Calculated properties

Task: estimate the GGA-PBEsol result for ZrHfO₃Se (Pmm2) (remark: without LO-TO splitting).
Answer: highest zone-center phonon 609 cm⁻¹

Task: estimate the r²SCAN result for zinc-blende InP (F-43m) (remark: without LO-TO splitting).
Answer: highest zone-center phonon 296 cm⁻¹
Experiment gives InP (F-43m) a highest zone-centre phonon of 304 cm⁻¹ (at room temperature, by Raman scattering, on a single crystal).

Q: What does PET-OMat-S (machine-learned potential) give for NiRuSi (F-43m) (remark: without LO-TO splitting)?
A: The highest zone-center phonon is 276 cm⁻¹.

Q: What does GGA-PBEsol give for AlMnY (P4/nmm) (remark: without LO-TO splitting)?
A: The highest zone-center phonon is 334 cm⁻¹.

Q: What does GGA-PBEsol give for ordered Ga₀.₂₅Al₀.₇₅N (P-4m2) (under 20 GPa) (remark: without LO-TO splitting)?
A: The highest zone-center phonon is 890 cm⁻¹.

Q: What does GGA-PBE give for YScN2 (P4/mmm) (remark: without LO-TO splitting)?
A: The highest zone-center phonon is 513 cm⁻¹.

Q: What does GGA-PBEsol give for ordered Cd₀.₂₅Zn₀.₇₅F₂ (C2/m) (remark: without LO-TO splitting)?
A: The highest zone-center phonon is 494 cm⁻¹.

Task: estimate the GGA-PBE result for NbW (Cmmm) (+1.5% uniaxial strain along [010], other dimensions held) (remark: without LO-TO splitting).
Answer: highest zone-center phonon 219 cm⁻¹

Q: What does PET-OMat-S+D3(BJ) (machine-learned potential) give for trigonal tellurium (-3% equibiaxial strain in (0001)) (remark: without LO-TO splitting)?
A: The highest zone-center phonon is 134 cm⁻¹.
Experiment gives unstrained Te (P3221) a highest zone-centre phonon of 141 cm⁻¹ (Raman at room temperature).

Q: What does rigid-ion Morse (force field) give for Zr₂CaBaO₆ (Cmcm) (remark: without LO-TO splitting)?
A: The highest zone-center phonon is 919 cm⁻¹.

Q: What does LDA give for GaLi₅N₂Te (P4/mmm) (remark: without LO-TO splitting)?
A: The highest zone-center phonon is 827 cm⁻¹.

Q: What does GGA-PBEsol give for beta-trisilicon tetranitride (P6₃/m) (relaxed from P63) (remark: without LO-TO splitting)?
A: The highest zone-center phonon is 1041 cm⁻¹.
Experiment gives it a highest zone-centre phonon of 1047 cm⁻¹ (Raman).

Q: What does PET-OMat-S (machine-learned potential) give for ordered Cd₀.₅Zn₀.₅O (R3m) (+1% equibiaxial strain in (0001)) (remark: without LO-TO splitting)?
A: The highest zone-center phonon is 507 cm⁻¹.

Task: estimate the PET-OMat-S (machine-learned potential) result for Al₅GaP₅N (Cm) (remark: without LO-TO splitting).
Answer: highest zone-center phonon 548 cm⁻¹

Q: What does revPBE+D3(BJ) give for Se (P3121) (-1.2% biaxial strain in the (0001) plane) (remark: without LO-TO splitting)?
A: The highest zone-center phonon is 202 cm⁻¹.
Measurements on unstrained Se (trigonal, P3121) find a highest zone-centre phonon of 233 cm⁻¹ (vibrational spectroscopy).

Q: What does SevenNet-l3i5 (machine-learned potential) give for Li₆CS (P-6m2) (remark: without LO-TO splitting)?
A: The highest zone-center phonon is 612 cm⁻¹.